Calculated properties

## TiMo₃Se₃Te₅ (space group P1), neutral tellurium vacancy (site 1 of 5), 24-atom simulation cell
DFT-r2SCAN results
near-Fermi-level density of states (DOS, window half-width ≈ 0.4 eV): 0.476 states/eV per atom

## Mg2Rh5AlB2 (space group P4/mbm)
DFT-PBEsol results
near-Fermi-level density of states (DOS, window half-width ≈ 0.4 eV): 0.280 states/eV per atom

## Cu₂B₂S₃Se (space group C2), arsenic atom occupying a sulfur lattice site (site 2 of 2), 1 out of 12
DFT-r2SCAN results
net μ_spin per cell: 1 Bohr magnetons
max. atomic spin moment ms: 0.145 Bohr magnetons

## Pt5PdCu4 (space group P4/mmm)
DFT-HSE06 results
remark: doubtful
near-Fermi-level density of states (DOS, window half-width ≈ 0.2 eV): 0.600 states/eV per atom

## (101̄0) RhCo surface (space group P3̄m1), slab thickness = 9.0 Å
DFT-r2SCAN results
remark: doubtful
γ_surf: 2.4 J/m2

## Sr6Sb3O2 (space group I4/mmm)
DFT-PBEsol results
heat of formation: -1.7 eV atom⁻¹

## Re₃SnS₄Te₄ (space group R3m)
vdW-DF2 results
near-Fermi-level density of states (DOS, window half-width ≈ 0.4 eV): 0.430 states/eV per atom

## B3As2Sb (space group I-4m2), S substituting for As, 1 in 10
DFT-r2SCAN results
remark: doubtful
substitutional energy: 1.7 eV

## Lu2S2Te (space group Immm), (010) surface, 13.1 Å film
HISS results
calculated smallest direct gap: 3.078 eV

## In3Al2P5 (space group Cm)
SCAN0 results
calculated widest band gap in the vicinity of the Fermi level: 2.817 eV
calculated energy gap between occupied and unoccupied states: 2.817 eV
observed: In3Al2P5 (alloy, P63mc): band gap = 2.23 eV (nanostructure, 300 K, photoluminescence)

## SnSi₂O₆ (space group C222)
DFT-HSE06 results
avg. distance from Sn to its 4 NNs: 1.914 Å

## Pd₇Ag₂, (101̄1) thin film, slab thickness ca. 11 Å, Miller indices {311} in the underlying cubic lattice, Au substitution at the outermost Ag positions
MS-B86bl results
near-Fermi-level density of states (DOS, window half-width ≈ 0.2 eV): 1.464 states/eV per atom

## Fe2Co3Pd (space group P3m1), Ni substituting for Co (site 3 of 3), 8.33% Ni
DFT-PBEsol results
remark: doubtful
near-Fermi-level density of states (DOS, window half-width ≈ 0.4 eV): 1.228 states/eV per atom
spin polarisation in the vicinity of the Fermi level: -39.25 %

## In2GaTe3 (space group P-3m1)
DFT-r2SCAN results
unit-cell parameter a: 4.334 Å
c-axis length: 10.60 Å

## (100) LiBaGaP₂ surface (space group C2/m), slab thickness = 21.6 Å
DFT (LDA) results
remark: doubtful: it includes the strain energy of another functional's geometry
γ_surf: 1.0 J/m2

## Pt₂In₃ (space group P3̄m1), germanium atom occupying a platinum lattice site, 1 out of 12
optB88-vdW results
remark: doubtful: it includes the strain energy of another functional's geometry
substitutional energy: 2.3 eV